Formula & Symmetry & Theory & Result & measured \\
\hline
KBiTe₂ & R-3m, No. 166 & rSCAN & calculated minimum direct band gap 1.607 eV & - \\
CaZn₃Al₄ & P4/mmm, No. 123 & DFT-r2SCAN & formation enthalpy -0.20 eV atom⁻¹ & - \\
SrZn₂P₂ & I4/mmm, No. 139 & DFT-HSE06 & calculated band-gap energy 0.89 eV & SrZn2P2 (P-3m1): optical gap = 1.7 eV (an indirect gap, at an unstated temperature, from a diffuse-reflectance Tauc plot, on a powder) \\
Ga₃Al₂P₄As & R3m, No. 160 & optB88-vdW & calculated band-gap energy 1.55 eV & - \\